DFT results

GeSi2 in C2/m was studied in PET-OMat-S (machine-learned potential), where its volume equals 21.4 Å^3/atom.
When Li3Bi (Fm-3m) is measured, the formation enthalpy is -232.3 kJ/mol. Within r2SCAN meta-GGA, lithium bismuthide in P63/mmc is found to have a ΔHf of -0.54 eV atom⁻¹.
Experiment gives Hf0.5Ti0.5O2 (orthorhombic, Pbcn) an optical gap of 3.42 eV (film, annealed, indirect allowed transition, XPS Hf:Ti 0.38:0.62, optical absorption). Within HSE06 hybrid DFT, ordered Hf0.5Ti0.5O2 in I-4m2 ([001] axis strained uniaxially by -1%) is found to have a computed band gap Eg of 3.69 eV.
WMoO6 in P4cc (-2.25% biaxial strain in the (001) plane) was studied in PET-OMat-S (machine-learned potential), where its volume equals 13.6 Å^3/atom.
Within GGA-PBE, NiPtGe2 in Pmc21 is found to have a unit cell dimension a of 3.598 Å, a b of 6.061 Å, a c of 5.610 Å, a mass density of 10.83 g/cm³, an average nearest-neighbor distance of 2.426 Å and a minimum distance from Pt to its nearest neighbors of 2.470 Å.
Within DFT-LDA, PtNa2O2 in Immm (+2.4% biaxial strain in (001), no Poisson relaxation) is found to have a lowest Γ-point phonon frequency excluding acoustic modes (imaginary reported as negative) of 134.9 cm^-1.
Within PBE+D3(BJ), InAuI4 in C2/m (at 3 GPa) is found to have a unit cell dimension a of 13.01 Å, a b of 4.124 Å, a c of 7.067 Å, a mass density of 7.295 g/cm³, an average nearest-neighbor distance of 2.907 Å and a minimum distance from I to its nearest neighbors of 2.893 Å.
Pt2Si3 in P63/mmc (+1% uniaxial strain along [1-100]) was studied in GGA-PBE, where its ⟨ε⊥⟩ equals -0.416 %.
Within optB88-vdW, CuAuLi4Sb2 in R3m (+1% isotropic strain within the (0001) plane) is found to have a volume of 17.6 Å^3/atom.
Within GGA-PBEsol, Sn2CaSrO6 in Fm-3m (remark: doubtful) is found to have a hole effective mass (harmonic mean over directions) of 0.983 m0.
Within DFT-LDA, ordered Ge0.75Si0.25 in P-4m2 (-3% isotropic strain within the (100) plane) is found to have a lowest Γ-point phonon frequency excluding acoustic modes (imaginary reported as negative) of 82.49 cm^-1.
AlCrTi4N2 in P-6m2 was studied in WC, where its magnetization M equals 0.30 μ_B/atom.
Within r2SCAN meta-GGA, rocksalt tin antimonide (+1% uniaxial deformation along [001], cell otherwise fixed) is found to have a DOS near EF (about ±0.2 eV) of 0.397 states/eV per atom, an average Fermi velocity of 14.25 10⁵ m/s, an energy relative to the unstrained structure of 1.056 meV/atom and a uniaxial stress (tension positive) of 1.235 GPa.
Pb3Si3N8 in R3 (constrained to the Ge3Si3N8 lattice) was studied in GGA-PBEsol, where its average nearest-neighbor distance equals 1.828 Å and its ⟨d⟩ from the Pb site to its 4 NNs equals 2.057 Å.
Experiment gives unstrained VS2 (P-3m1) a highest zone-centre phonon of 390 cm⁻¹ (powder, 5 K, far-infrared absorption in a CsI pellet). Within rev-vdW-DF2, 1T-vanadium disulfide (constrained to the TiS2 lattice) (remark: without LO-TO splitting) is found to have a highest Γ-point phonon frequency of 340 cm^-1.
Within PBE+SOC, ordered CdS0.5Se0.5 in P3m1 is found to have a lowest Γ-point phonon frequency excluding acoustic modes (imaginary reported as negative) of 38.59 cm^-1.
As measured, unstrained GaMo3 (Pm-3n) has a volume of 15.05 Å³/atom (2 K, diffraction). A15 GaMo3 ([001] axis strained uniaxially by +0.75%) was studied in PET-OMat-S (machine-learned potential), where its volume equals 15.3 Å^3/atom.
Within LDA (VWN), MoNbB4 in Pmmm is found to have a DOS near EF (about ±0.2 eV) of 0.405 states/eV per atom.
Cu2Rb2Cl3Br3 in Cm (constrained to the Cs2Cu2Cl3Br3 lattice) was studied in SCAN, where its computed band gap Eg equals 0.55 eV.
Within GFN1-xTB (tight binding), Mo2NbTaS8 in Imm2 (+1% isotropic strain within the (010) plane) is found to have a DOS near EF (about ±0.4 eV) of 0.427 states/eV per atom, an energy relative to the unstrained structure of 2.006 meV/atom and a mean biaxial stress (tension positive) of 1.767 GPa.
La2MnFeO6 in Fm-3m was studied in GGA-PBEsol, where its magnetization M equals 0.70 μ_B/atom.
As measured, Pt (Fm-3m) has a density of 21.4 g/cm³ (cubic) and a = 3.924 Å (cubic). Within GGA-PBE, Pt in Fm-3m is found to have a mass density of 20.77 g/cm³, an average nearest-neighbor distance of 2.804 Å, a unit cell dimension a of 3.966 Å and a ⟨d⟩ from the Pt site to its 12 NNs of 2.804 Å.
Within r2SCAN meta-GGA, PbGe3 in Cmcm is found to have a lowest Γ-point phonon frequency excluding acoustic modes (imaginary reported as negative) of 32.92 cm^-1.
Measurements on MnCuO2 (triclinic, magnetically ordered, P-1) at ambient pressure find an ordered moment of 3.05 μB (powder, for Mn, earlier neutron diffraction). Within LDA+U, MnCuO2 in P-1 (at 5 GPa) is found to have a maximum site-projected spin moment of 3.695 μB.